Hf$_{3}$S$_{8}$Sn (P2/m, #10), 2D sheet, layer number N = 1 by rVV10 => calculated E$_{g}$^dir 1.423 eV
W2C (P-31m), Na substituting for W, 1 in 18 by PBEsol => substitutional energy 2.01 eV
AgHS (C2/m, #12), neutral oxygen interstitial, 24-atom supercell by HSE06 => calculated max. energy gap near E$_{F}$ 1.817 eV, calculated occupied-unoccupied gap 1.817 eV
orthorhombic Cd$_{2}$O$_{4}$Sn, selenium atom occupying an oxygen lattice site (5-fold site), 1/16 substitution by HSE06 => calculated max. energy gap near E$_{F}$ 1.301 eV, calculated occupied-unoccupied gap 1.301 eV
MgPtTe (F-43m, #216), neutral magnesium vacancy, relative to the pure elements, supercell of 24 atoms by PBEsol => E$_{form}$ 1.38 eV
As$_{3}$Ga$_{2}$In$_{4}$N$_{3}$ (P3m1, #156), magnesium atom occupying an indium lattice site (site 4 of 4), 1/16 substitution by PBEsol => substitutional energy -1.25 eV
wolframite-type FeVO4 (P2/c) by PBE0 (remark: not the ground state) => calculated max. energy gap near E$_{F}$ 3.211 eV, calculated occupied-unoccupied gap 3.211 eV, maximum atom-resolved spin moment 4.095 μ_B [measured: FeVO4 (P-1): optical gap = 2.1 eV, ordered moment = 4.51 μB (for Fe, the largest of three sites, along the ellipse's major axis, at 2 K, by neutron diffraction)]
As$_{2}$Ca$_{2}$Cd (Cmc2$_{1}$, #36), neutral arsenic vacancy (6-fold site), 30-atom supercell by r2SCAN => average outward movement of the atoms coordinating the defect site -0.055 angstrom, maximum host-atom displacement 0.425 angstrom
AgCa$_{2}$In$_{8}$ (P4/mmm, #123), zinc atom occupying an indium lattice site (site 2 of 3), 1/32 substitution by r2SCAN => density of electronic states g(E) within roughly 0.4 eV on either side of the Fermi level 0.404 states/eV per atom
As$_{3}$Fr$_{8}$Hg$_{2}$P (Pm, #6) by HSE06 => calculated band-gap energy 0.73 eV
AuIn$_{2}$Pd$_{8}$(001) surface (Immm, #71), 18.0 Å slab by r2SCAN+SOC => density of electronic states g(E) within roughly 0.2 eV on either side of the Fermi level 0.585 states/eV per atom
Nb$_{2}$Ru$_{5}$Ti$_{3}$(101) surface (P4/mmm, #123), 6.0 Å slab by HISS => density of electronic states g(E) within roughly 0.2 eV on either side of the Fermi level 0.679 states/eV per atom
CuPt$_{2}$Y (P4/mmm, #123), nickel atom occupying a platinum lattice site, 1/16 substitution by r2SCAN => density of electronic states g(E) within roughly 0.4 eV on either side of the Fermi level 0.170 states/eV per atom
CaLa$_{9}$Y$_{2}$ (P4/mmm, #123), neutral interstitial yttrium, 24-atom supercell by WC => density of electronic states g(E) within roughly 0.4 eV on either side of the Fermi level 1.369 states/eV per atom
CrN$_{6}$Ti$_{4}$V (C2/m, #12), neutral interstitial nitrogen, relative to the pure elements, supercell of 24 atoms by PBEsol => E$_{form}$ 3.35 eV
O$_{9}$Sc$_{4}$Sr$_{3}$ (R3, #146), lanthanum atom occupying a scandium lattice site (site 2 of 4), 1/8 substitution by PBEsol => substitutional energy 0.94 eV